Computed values

r²SCAN+rVV10 run on Ba2AlS4 (P21/m) finished: ħω_p = 2.93 eV, v_F,rms = 10.4 ×10⁵ m/s, ρ_0 × λ = 59.6 ×10⁻¹⁶ Ω m², minimum plasma energy ħω_p = 0.07 eV, maximum Drude plasma frequency = 5.07 eV, best-axis ρλ = 19.9 ×10⁻¹⁶ Ω m²
DFT-r2SCAN run on SrMg2Cu2Ge2 (R-3m) finished: ħω_p = 3.68 eV, v_F,rms = 6.78 ×10⁵ m/s, ρ_0 × λ = 25.2 ×10⁻¹⁶ Ω m², minimum plasma energy ħω_p = 2.84 eV, maximum Drude plasma frequency = 4.04 eV, best-axis ρλ = 21.5 ×10⁻¹⁶ Ω m²
DFT-r2SCAN run on BePt₂Fe (#123) finished: ħω_p = 6.83 eV, v_F,rms = 8.17 ×10⁵ m/s, ρ_0 × λ = 9.59 ×10⁻¹⁶ Ω m², minimum plasma energy ħω_p = 6.61 eV, maximum Drude plasma frequency = 7.26 eV, best-axis ρλ = 9.53 ×10⁻¹⁶ Ω m²
DFT-r2SCAN run on GaRh₃Mg₂ (#65) finished: ħω_p = 6.00 eV, v_F,rms = 7.47 ×10⁵ m/s, ρ_0 × λ = 10.4 ×10⁻¹⁶ Ω m², minimum plasma energy ħω_p = 5.81 eV, maximum Drude plasma frequency = 6.32 eV, best-axis ρλ = 9.10 ×10⁻¹⁶ Ω m²
DFT-r2SCAN run on Pt₄Ca₃As₄ (#47) finished: ħω_p = 2.86 eV, v_F,rms = 3.40 ×10⁵ m/s, ρ_0 × λ = 25.3 ×10⁻¹⁶ Ω m², minimum plasma energy ħω_p = 2.34 eV, maximum Drude plasma frequency = 3.42 eV, best-axis ρλ = 17.5 ×10⁻¹⁶ Ω m²
DFT-r2SCAN run on RhAg₃Br₂F₆ (#12) finished: ħω_p = 1.35 eV, v_F,rms = 1.94 ×10⁵ m/s, ρ_0 × λ = 57.1 ×10⁻¹⁶ Ω m², minimum plasma energy ħω_p = 0.95 eV, maximum Drude plasma frequency = 1.71 eV, best-axis ρλ = 39.2 ×10⁻¹⁶ Ω m²
DFT-r2SCAN run on Nb₂Ta₂C₃ (#12) finished: ħω_p = 4.23 eV, v_F,rms = 4.87 ×10⁵ m/s, ρ_0 × λ = 14.2 ×10⁻¹⁶ Ω m², minimum plasma energy ħω_p = 4.00 eV, maximum Drude plasma frequency = 4.48 eV, best-axis ρλ = 13.6 ×10⁻¹⁶ Ω m²
DFT-r2SCAN run on Y2Rh4GaSi3 (P-4m2) finished: ħω_p = 4.07 eV, v_F,rms = 4.29 ×10⁵ m/s, ρ_0 × λ = 14.0 ×10⁻¹⁶ Ω m², minimum plasma energy ħω_p = 2.52 eV, maximum Drude plasma frequency = 4.65 eV, best-axis ρλ = 10.9 ×10⁻¹⁶ Ω m²
DFT-r2SCAN run on Ca5AuPb4 (P4/mmm) finished: ħω_p = 5.78 eV, v_F,rms = 9.85 ×10⁵ m/s, ρ_0 × λ = 16.0 ×10⁻¹⁶ Ω m², minimum plasma energy ħω_p = 2.20 eV, maximum Drude plasma frequency = 6.90 eV, best-axis ρλ = 11.8 ×10⁻¹⁶ Ω m²
DFT-r2SCAN run on RhCa₄Sr (#71) finished: ħω_p = 3.11 eV, v_F,rms = 4.31 ×10⁵ m/s, ρ_0 × λ = 22.8 ×10⁻¹⁶ Ω m², minimum plasma energy ħω_p = 2.70 eV, maximum Drude plasma frequency = 3.72 eV, best-axis ρλ = 16.8 ×10⁻¹⁶ Ω m²
DFT-r2SCAN run on AlZn (#166) finished: ħω_p = 10.23 eV, v_F,rms = 14.3 ×10⁵ m/s, ρ_0 × λ = 7.18 ×10⁻¹⁶ Ω m², minimum plasma energy ħω_p = 9.81 eV, maximum Drude plasma frequency = 11.03 eV, best-axis ρλ = 6.42 ×10⁻¹⁶ Ω m²
DFT-r2SCAN run on Ga₃RuZr₃Ge₂ (#189) finished: ħω_p = 3.08 eV, v_F,rms = 3.30 ×10⁵ m/s, ρ_0 × λ = 20.2 ×10⁻¹⁶ Ω m², minimum plasma energy ħω_p = 3.07 eV, maximum Drude plasma frequency = 3.09 eV, best-axis ρλ = 14.1 ×10⁻¹⁶ Ω m²
DFT-r2SCAN run on La2Co3 (Fdd2) finished: ħω_p = 1.53 eV, v_F,rms = 2.08 ×10⁵ m/s, ρ_0 × λ = 50.2 ×10⁻¹⁶ Ω m², minimum plasma energy ħω_p = 1.43 eV, maximum Drude plasma frequency = 1.67 eV, best-axis ρλ = 45.9 ×10⁻¹⁶ Ω m²
DFT-r2SCAN run on Ti3Fe2Ga (P4/mmm) finished: ħω_p = 3.08 eV, v_F,rms = 3.57 ×10⁵ m/s, ρ_0 × λ = 20.2 ×10⁻¹⁶ Ω m², minimum plasma energy ħω_p = 1.36 eV, maximum Drude plasma frequency = 3.65 eV, best-axis ρλ = 14.7 ×10⁻¹⁶ Ω m²
DFT-r2SCAN run on LaCoPO (P4/nmm) finished: ħω_p = 3.38 eV, v_F,rms = 5.67 ×10⁵ m/s, ρ_0 × λ = 24.5 ×10⁻¹⁶ Ω m², minimum plasma energy ħω_p = 0.46 eV, maximum Drude plasma frequency = 4.12 eV, best-axis ρλ = 16.5 ×10⁻¹⁶ Ω m²
DFT-r2SCAN run on IrY₅ (#12) finished: ħω_p = 2.28 eV, v_F,rms = 2.99 ×10⁵ m/s, ρ_0 × λ = 30.7 ×10⁻¹⁶ Ω m², minimum plasma energy ħω_p = 1.68 eV, maximum Drude plasma frequency = 2.95 eV, best-axis ρλ = 20.1 ×10⁻¹⁶ Ω m²
DFT-r2SCAN run on CeP2 (P21/c) finished: ħω_p = 1.04 eV, v_F,rms = 1.62 ×10⁵ m/s, ρ_0 × λ = 103 ×10⁻¹⁶ Ω m², minimum plasma energy ħω_p = 0.77 eV, maximum Drude plasma frequency = 1.21 eV, best-axis ρλ = 83.6 ×10⁻¹⁶ Ω m²
DFT-r2SCAN run on Sn₂AlY₂ (#127) finished: ħω_p = 3.21 eV, v_F,rms = 4.25 ×10⁵ m/s, ρ_0 × λ = 22.1 ×10⁻¹⁶ Ω m², minimum plasma energy ħω_p = 3.18 eV, maximum Drude plasma frequency = 3.28 eV, best-axis ρλ = 21.9 ×10⁻¹⁶ Ω m²
DFT-r2SCAN run on TiNiZnAl (F-43m) finished: ħω_p = 4.49 eV, v_F,rms = 4.85 ×10⁵ m/s, ρ_0 × λ = 11.9 ×10⁻¹⁶ Ω m²
DFT-r2SCAN run on ZrY₂La (#160) finished: ħω_p = 2.66 eV, v_F,rms = 2.85 ×10⁵ m/s, ρ_0 × λ = 21.5 ×10⁻¹⁶ Ω m², minimum plasma energy ħω_p = 1.54 eV, maximum Drude plasma frequency = 3.07 eV, best-axis ρλ = 16.6 ×10⁻¹⁶ Ω m²
r²SCAN+rVV10 run on IST (In₃SbTe₂) (#164) finished: ħω_p = 5.70 eV, v_F,rms = 11.9 ×10⁵ m/s, ρ_0 × λ = 18.5 ×10⁻¹⁶ Ω m²
DFT-r2SCAN run on VPd2Pt (P21/m) finished: ħω_p = 3.14 eV, v_F,rms = 2.81 ×10⁵ m/s, ρ_0 × λ = 15.7 ×10⁻¹⁶ Ω m², minimum plasma energy ħω_p = 2.24 eV, maximum Drude plasma frequency = 4.04 eV, best-axis ρλ = 10.7 ×10⁻¹⁶ Ω m²
r²SCAN+U+rVV10 run on CsV2Br8 (P-1) finished: ħω_p = 0.40 eV, v_F,rms = 0.78 ×10⁵ m/s, ρ_0 × λ = 256 ×10⁻¹⁶ Ω m², minimum plasma energy ħω_p = 0.27 eV, maximum Drude plasma frequency = 0.53 eV, best-axis ρλ = 154 ×10⁻¹⁶ Ω m²
DFT-r2SCAN run on Al₆Pd₅Mg (#65) finished: ħω_p = 6.22 eV, v_F,rms = 9.43 ×10⁵ m/s, ρ_0 × λ = 12.5 ×10⁻¹⁶ Ω m², minimum plasma energy ħω_p = 5.84 eV, maximum Drude plasma frequency = 6.85 eV, best-axis ρλ = 10.6 ×10⁻¹⁶ Ω m²
DFT-r2SCAN run on In₁₁S₁₆ (#115) finished: ħω_p = 1.87 eV, v_F,rms = 4.77 ×10⁵ m/s, ρ_0 × λ = 71.3 ×10⁻¹⁶ Ω m², minimum plasma energy ħω_p = 1.54 eV, maximum Drude plasma frequency = 2.02 eV, best-axis ρλ = 63.7 ×10⁻¹⁶ Ω m²
DFT-r2SCAN run on K2NiF4-type distrontium ruthenate finished: ħω_p = 2.50 eV, v_F,rms = 3.94 ×10⁵ m/s, ρ_0 × λ = 33.0 ×10⁻¹⁶ Ω m², minimum plasma energy ħω_p = 0.53 eV, maximum Drude plasma frequency = 3.04 eV, best-axis ρλ = 22.5 ×10⁻¹⁶ Ω m² [measured: plasma energy 3.4 eV (in the basal plane, the total of two Drude terms, at 290 K, by reflectivity and ellipsometry, on a single crystal)]
DFT-r2SCAN run on CrRuRhSi (F-43m) finished: ħω_p = 1.47 eV, v_F,rms = 1.01 ×10⁵ m/s, ρ_0 × λ = 27.2 ×10⁻¹⁶ Ω m²
DFT-r2SCAN run on PtPdSb₂ (#164) finished: ħω_p = 6.29 eV, v_F,rms = 8.19 ×10⁵ m/s, ρ_0 × λ = 11.0 ×10⁻¹⁶ Ω m², minimum plasma energy ħω_p = 5.92 eV, maximum Drude plasma frequency = 6.46 eV, best-axis ρλ = 10.5 ×10⁻¹⁶ Ω m²
DFT-r2SCAN run on Ni₁₄MoNb (#123) finished: ħω_p = 2.61 eV, v_F,rms = 1.68 ×10⁵ m/s, ρ_0 × λ = 16.3 ×10⁻¹⁶ Ω m², minimum plasma energy ħω_p = 1.94 eV, maximum Drude plasma frequency = 2.88 eV, best-axis ρλ = 13.9 ×10⁻¹⁶ Ω m²
DFT-r2SCAN run on Al₁₆Ir₇Mg₆ (#225) finished: ħω_p = 2.90 eV, v_F,rms = 3.51 ×10⁵ m/s, ρ_0 × λ = 23.9 ×10⁻¹⁶ Ω m²
DFT-r2SCAN run on Ga₂PtSc₂ (#127) finished: ħω_p = 3.52 eV, v_F,rms = 3.91 ×10⁵ m/s, ρ_0 × λ = 16.1 ×10⁻¹⁶ Ω m², minimum plasma energy ħω_p = 2.40 eV, maximum Drude plasma frequency = 5.07 eV, best-axis ρλ = 8.03 ×10⁻¹⁶ Ω m²
DFT-r2SCAN run on Rh₆HfMg₅ (#65) finished: ħω_p = 5.22 eV, v_F,rms = 6.41 ×10⁵ m/s, ρ_0 × λ = 12.0 ×10⁻¹⁶ Ω m², minimum plasma energy ħω_p = 4.95 eV, maximum Drude plasma frequency = 5.55 eV, best-axis ρλ = 11.0 ×10⁻¹⁶ Ω m²